Simulation summary

r2SCAN gives Ag substituting for Zn in Mg3ZnO4 [Pm-3m] (1 in 4) (remark: doubtful: the moment doesn't fit the electron count, so bands are partly filled on this k-mesh) a total magnetic moment per cell of 0.852 μ_B and a largest local magnetic moment (spin contribution) of 0.274 μ_B.
HSE06@PBE predicts that the (100) surface of orthorhombic ZnGeN2 (film thickness 8.2 Å) has a calculated energy band gap of 2.3 eV. When bulk ZnGeN2 (Pna21) is measured, the band gap is 3.2 eV (powder, diffuse reflectance at room temperature).
AM05 gives a neutral gallium antisite on the aluminum site (Ga_Al) in InGaAlAs3 [No. 156] (24-atom cell, μi = μi(pure element)) (remark: doubtful: it includes the strain energy of another functional's geometry) a ΔEf of 0.2 eV.
PBE gives the (100) surface of ThCr2Si2-type LaPd2As2 (film thickness 6.5 Å) a mean nearest-neighbour (NN) spacing of 2.650 Å, a geometric slab thickness excluding atomic radii of 4.680 Å and a shortest nearest-neighbor distance of 2.487 Å.
r2SCAN predicts that the (10-10) surface of wurtzite AlP [No. 186] (film thickness 6.7 Å) has an E_surf of 0.9 J m⁻².
PBEsol gives a cobalt-for-iron substitution (Co_Fe) in marcasite FeTe2 (doped with 25% cobalt) an electronic density of states near the Fermi level (within about 0.4 eV) of 0.530 states/eV per atom.
r2SCAN+D3(BJ) gives a neutral indium antisite on the phosphorus site (In_P) in InAl2As2P [No. 156] (54-atom cell, μi = μi(pure element)) (remark: doubtful: it includes the strain energy of another functional's geometry) a ΔEf of 3.3 eV.
HSE06@PBE gives GaAlGeO5 [Pc] a calculated widest band gap in the vicinity of the Fermi level of 4.652 eV and a calculated ε(lowest unoccupied) − ε(highest occupied) of 4.652 eV.
PBE gives an iron-for-silicon substitution (Fe_Si) (site 1 of 2) in HfSiO4 [No. 4] (on 1 of 4 sublattice sites) a total magnetic moment per cell of 4 μ_B and a largest local magnetic moment (spin contribution) of 3.095 μ_B.
WC gives the (10-10) surface of NiAs-type CrSb (film thickness 10.3 Å) a total magnetic moment per atom of 1.5 μ_B/atom.
r2SCAN predicts that the (001) surface of face-centered cubic La (film thickness 15.4 Å) has a mean nearest-neighbour (NN) spacing of 3.613 Å, a geometric slab thickness excluding atomic radii of 12.66 Å and a shortest nearest-neighbor distance of 3.599 Å.
r2SCAN predicts that a neutral Mn-on-P antisite in MnP [Pnma] (32-atom cell) has an electronic density of states near the Fermi level (within about 0.4 eV) of 0.495 states/eV per atom, a spin polarisation in the vicinity of the Fermi level of -31.41 %, a total magnetic moment per cell of 26.74 μ_B and a largest local magnetic moment (spin contribution) of 2.243 μ_B.
HSE06 gives InGa3As3Bi [No. 38] (remark: doubtful: the step to a band edge, which was taken from another method's bands, may not hold here) a calculated energy band gap of 0.0 eV.
PBEsol gives the (010) surface of BaZrFe4P4 [No. 12] (film thickness 7.7 Å) (remark: doubtful: it includes the strain energy of another functional's geometry) an E_surf of 1.7 J m⁻².
WC gives Bi substituting for P (next to 2 Al and 2 Ga) in InGaAl2P4 [P-4m2] (6.25% Bi) a calculated widest band gap in the vicinity of the Fermi level of 0.954 eV and a calculated ε(lowest unoccupied) − ε(highest occupied) of 0.954 eV.
PBE gives the (100) surface of RuNiGe2 [No. 4] (film thickness 4.8 Å) an electronic density of states near the Fermi level (within about 0.2 eV) of 0.453 states/eV per atom.
r2SCAN predicts that the (100) surface of beta-SbO2 (film thickness 8.7 Å) has a vacuum work function of 7.1 eV.
PET-OMat-S+D3(BJ) (machine-learned potential) predicts that CdZnCl4 [No. 10] has a V/N of 23 Å³ per atom.
HSE06@PBE predicts that the (110) surface of KInS2 [No. 122] (film thickness 7.6 Å) has an E_vac − E_CBM of 2.6 eV.
PBE gives ZrTi3Si4 [No. 6] (with -2.4% equibiaxial strain parallel to (100) in the ordered crystal's frame) an electronic density of states near the Fermi level (within about 0.4 eV) of 0.386 states/eV per atom.
HSE06@PBE gives an ultrathin sheet of 2H-SnS2 (layer count 4) an E_vac − E_CBM of 4.9 eV. In experiments on SnS2 (P-3m1), the electron affinity is 4.24 eV.
PBE gives the (100) surface of NbAs2 [No. 12] (film thickness 4.1 Å) an E_surf of 1.0 J m⁻².
PET-MAD-S 1.6 (machine-learned potential) gives Ti2SiGe [No. 10] a formation energy per atom of -0.5 eV atom⁻¹.
PET-OMat-S (machine-learned potential) gives a neutral tellurium antisite on the aluminum site (Te_Al) (site 1 of 2) in defect chalcopyrite CdAl2Te4 (35-atom cell, μi = μi(pure element)) a ΔEf of 2.6 eV.
PBEsol predicts that the (11-20) surface of MgCd3S2Te2 [R3m] (6.5 Å film) has a calculated minimum direct band gap of 1.697 eV.
PBE predicts that a neutral zirconium antisite on the lead site (Zr_Pb) (site 1 of 2) in Pb3ZrTi2O9 [No. 25] (30-atom host supercell) has a total magnetic moment per cell of 0.034 μ_B and a largest local magnetic moment (spin contribution) of 0.350 μ_B.
MACE-MPA-0+D3(BJ) (machine-learned potential) predicts that LaOI [P4/nmm] has a stiffness matrix element C44 of 24.22 GPa and a Poisson's ratio νH in the Hill approximation of 0.201.
HSE06@PBE gives the (110) surface of GaP (film thickness 15.4 Å) an ionization energy of 5.7 eV. When the (110) surface of GaP (F-43m) is measured, the ionisation energy is 5.98 eV (single crystal, (110) face, 1x1 surface).
PBEsol gives the (10-10) surface of ZrSiC2 [P63mc] (14.3 Å film) a mean nearest-neighbour (NN) spacing of 1.941 Å, a geometric slab thickness excluding atomic radii of 13.94 Å and a shortest nearest-neighbor distance of 1.788 Å.
r2SCAN gives a nitrogen-for-carbon substitution (N_C) (site 8 of 8) in SnSi7C8 [No. 8] (doped with 12.5% nitrogen) an a-axis length of 21.11 Å, a length of lattice vector b of 3.144 Å, a cell length c of 5.424 Å, an average distance from the dopant site to its 4 nearest neighbors of 1.910 Å and a volumetric strain based on volume per atom of -0.862 %.
LDA predicts that the (010) surface of TiVO4 [No. 65] (film thickness 13.0 Å) (remark: doubtful: it includes the strain energy of another functional's geometry) has an E_surf of 0.8 J m⁻².
r2SCAN predicts that a sulfur-for-nitrogen substitution (S_N) in rock-salt HfN (on 1 of 27 sublattice sites) (remark: doubtful) has a substitution energy E_sub of 3.0 eV.